Computed values

DFT-PBEsol run on EuCuSF (P4/nmm), +2% uniaxial strain along [001] finished: lattice constant a = 3.811 Å, lattice constant c = 8.636 Å, density = 7.060 g/cm³, mean distance to the nearest neighbour = 2.420 Å, shortest distance from S to its first shell of neighbours = 2.391 Å, longest distance from S to its first shell of neighbours = 2.391 Å; vs experiment: unstrained EuCuSF (P4/nmm): a = 3.947, c = 8.643 Å
DFT-r2SCAN run on CuAu-ordered InAlAs2 (P-4m2), at 2 GPa finished: lattice constant a = 4.120 Å, lattice constant c = 5.837 Å, density = 4.888 g/cm³, mean distance to the nearest neighbour = 2.490 Å
HSE06+D3 run on VS2H (R3m), +3% uniaxial strain along [1-100] finished: lattice constant a = 3.153 Å, lattice constant c = 18.87 Å, density = 3.630 g/cm³, mean distance to the nearest neighbour = 2.071 Å, shortest distance from V to its first shell of neighbours = 1.785 Å, longest distance from V to its first shell of neighbours = 1.839 Å
r2SCAN+D3(BJ) run on C30H10F6N2O4S2 (P21/c), at 4 GPa finished: lattice constant a = 16.78 Å, lattice constant b = 4.733 Å, lattice constant c = 12.63 Å, density = 2.121 g/cm³, mean distance to the nearest neighbour = 1.243 Å, shortest distance from H to its first shell of neighbours = 1.074 Å; vs experiment: C30H10F6N2O4S2 (P21/c): a = 18.764, b = 4.777, c = 13.468 Å (single crystal, 296 K, single-crystal X-ray diffraction, on the paper's own axes)
DFT-r2SCAN run on TiAl3Cu12 (Fmm2), +1% uniaxial strain along [100] finished: lattice constant a = 8.517 Å, lattice constant b = 10.20 Å, lattice constant c = 9.028 Å, density = 7.549 g/cm³, mean distance to the nearest neighbour = 2.533 Å, shortest distance from Cu to its first shell of neighbours = 2.502 Å
DFT-r2SCAN run on CsLiTlBi (R3m) finished: lattice constant a = 4.924 Å, lattice constant c = 21.59 Å, density = 6.079 g/cm³, mean distance to the nearest neighbour = 3.199 Å
DFT-r2SCAN run on Ti8Ge (I4/mmm) finished: lattice constant a = 8.747 Å, lattice constant c = 3.943 Å, density = 5.015 g/cm³, mean distance to the nearest neighbour = 2.836 Å, shortest distance from Ge to its first shell of neighbours = 2.828 Å, longest distance from Ge to its first shell of neighbours = 2.902 Å
DFT-r2SCAN run on ZrNbFe2P2 (Pmn21) finished: lattice constant a = 3.653 Å, lattice constant b = 6.219 Å, lattice constant c = 6.958 Å, density = 7.516 g/cm³, mean distance to the nearest neighbour = 2.370 Å, shortest distance from Fe to its first shell of neighbours = 2.225 Å
HSE06+D3 run on HfSnPtSe6 (R3), at 2 GPa finished: lattice constant a = 6.396 Å, lattice constant c = 17.78 Å, density = 7.640 g/cm³, mean distance to the nearest neighbour = 2.545 Å, shortest distance from Pt to its first shell of neighbours = 2.510 Å, longest distance from Pt to its first shell of neighbours = 2.512 Å
DFT-PBEsol run on Ag2ClI (P3m1) finished: lattice constant a = 4.387 Å, lattice constant c = 7.061 Å, density = 5.335 g/cm³, mean distance to the nearest neighbour = 2.617 Å, shortest distance from Ag to its first shell of neighbours = 2.548 Å, longest distance from Ag to its first shell of neighbours = 2.777 Å
DFT-HSE06 run on LaAlSe2 (Cm), at 3 GPa finished: lattice constant a = 8.258 Å, lattice constant b = 8.323 Å, lattice constant c = 5.872 Å, density = 5.697 g/cm³, mean distance to the nearest neighbour = 2.603 Å, shortest distance from Al to its first shell of neighbours = 2.407 Å
DFT-PBEsol run on In3GaAsSb3 (R3m), -0.8% biaxial strain in the (10-10) plane finished: lattice constant a = 4.478 Å, lattice constant c = 43.46 Å, density = 5.682 g/cm³, mean distance to the nearest neighbour = 2.680 Å, shortest distance from As to its first shell of neighbours = 2.624 Å, longest distance from As to its first shell of neighbours = 2.697 Å
r2SCAN+D3(BJ) run on C32H34N2O2S2 (P-1) finished: lattice constant a = 5.029 Å, lattice constant b = 8.192 Å, density = 1.397 g/cm³, mean distance to the nearest neighbour = 1.165 Å, shortest distance from N to its first shell of neighbours = 1.382 Å, longest distance from N to its first shell of neighbours = 1.451 Å; vs experiment: a = 5.055, b = 8.317, c = 16.473 Å (single crystal, 173 K, single-crystal X-ray diffraction, on the paper's own axes)
DFT-r2SCAN run on Ta3Sn (Pm-3n), +1% uniaxial strain along [111] finished: lattice constant a = 5.302 Å, density = 14.74 g/cm³, mean distance to the nearest neighbour = 2.729 Å, shortest distance from Sn to its first shell of neighbours = 2.963 Å, longest distance from Sn to its first shell of neighbours = 2.964 Å, mean transverse strain = -0.410 %; vs experiment: unstrained Ta3Sn (A15, Pm-3n): a = 5.28 Å
DFT-r2SCAN run on V2CrMo3Mn6 (I4mm) finished: lattice constant a = 4.061 Å, lattice constant c = 17.88 Å, density = 8.690 g/cm³, mean distance to the nearest neighbour = 2.470 Å, shortest distance from Mn to its first shell of neighbours = 2.427 Å, longest distance from Mn to its first shell of neighbours = 2.872 Å
HSE06+D3 run on C4H8N2O2Se (P-1), at 1.5 GPa finished: lattice constant a = 5.810 Å, lattice constant b = 6.722 Å, lattice constant c = 8.441 Å, density = 2.116 g/cm³, mean distance to the nearest neighbour = 1.166 Å, shortest distance from C to its first shell of neighbours = 1.071 Å